DFT results

| compound | symmetry | system | functional | result | experiment |
|---|---|---|---|---|---|
| Na2Zn4W4SiO16F6 | P-1 | - | r²SCANh | volume 11.4 Å³ per atom | - |
| ScCm7Mo6O30 | R-3 | - | r²SCAN+U | bulk modulus 132 GPa | - |
| Ti<sub>2</sub>Fe<sub>2</sub>Ir<sub>2</sub>ZnSi | R-3m, No. 166 | - | DFT-PBEsol | volume 12.6 Å³ per atom | - |
| cobalt nickel germanide (CoNiGe<sub>4</sub>) | P4/mmm, No. 123 | - | DFT-r2SCAN | net moment 0.00 μB per atom | - |
| Bi2PTe3IBr2 | Cm | - | rev-vdW-DF2 | density 6.05 g/cm³; energy above competing phases 46 meV/atom | - |
| TlPF<sub>6</sub> | C2/c, No. 15 | - | r²SCAN+rVV10 | volume 14.2 Å³ per atom | TlPF6 (Pa-3): volume 15.64 Å³/atom (diffraction) |
| intermetallic Ta<sub>3</sub>MoTc<sub>3</sub> | Cmmm, No. 65 | - | DFT-r2SCAN | volume 15.9 Å³ per atom | - |
| BeSiN<sub>2</sub> | Pmc2<sub>1</sub>, No. 26 | temperature: 300 | DFT-HSE06 | lattice thermal conductivity along c at 300 K by the Boltzmann equation in HSE06 179.99 W/(m K) | - |
| tungsten oxide (WO<sub>3</sub>) | P6, No. 168 | - | DFT-HSE06 | volume 14.2 Å³ per atom | WO3 (P21/c): volume 13.22 Å³/atom (diffraction) |
| In<sub>3</sub>Ga<sub>4</sub>AlSe<sub>12</sub>S<sub>8</sub> | P2, No. 3 | - | r²SCAN+rVV10 | volume 24.0 Å³ per atom | - |
| potassium bismuth vanadium oxide (K<sub>2</sub>BiVO<sub>6</sub>) | Pnma, No. 62 | temperature: 900, bands: hse06, doping: 19 | Boltzmann transport at a constant relaxation time (r²SCAN's bands fitted to HSE06's, with spin-orbit coupling) | Seebeck coefficient with 10¹⁹ holes per cm³ at 900 K from the bands alone 644 μV/K; conductivity mass with 10¹⁹ holes per cm³ at 900 K 101.97 mₑ; complexity factor with 10¹⁹ holes per cm³ at 900 K 0.0; peak power factor with holes at 900 K for 10 fs 1.6 μW/(cm K²); peak power factor with holes at 900 K for 10 fs along the best axis 2.0 μW/(cm K²); ratio of the best axis's peak power factor with holes at 900 K to the worst axis's at that doping 1.9 | - |
| AlSiCN | R3m | - | DFT-r2SCAN | bulk modulus 217 GPa | - |
| HgGe<sub>3</sub>Si<sub>4</sub>As<sub>2</sub> | P-3m1, No. 164 | - | r²SCAN+rVV10 | energy of formation 0.01 eV per atom | - |
| intermetallic Ag<sub>3</sub>In<sub>8</sub>Ga | P422, No. 89 | wavelength: 633, thickness: 10 | DFT-PBEsol | yellowness b* 1; chroma C* 1; share of sunlight that a flat surface absorbs 14 %; transmittance of daylight through a film 10 nm thick 16 %; width of the hyperbolic range of photon energy 0.00 eV; contrast of the reflectance between polarisations at 633 nm 1 points | - |
| indium aluminum antimonide (InAlSb<sub>2</sub>) | I-42d, No. 122 | (102) slab | r²SCAN+rVV10 | surface energy 0.65 J/m² | - |
| indium tantalum fluoride (InTaF<sub>6</sub>) | R-3, No. 148 | - | r²SCAN+rVV10 | calculated band gap 3.79 eV | - |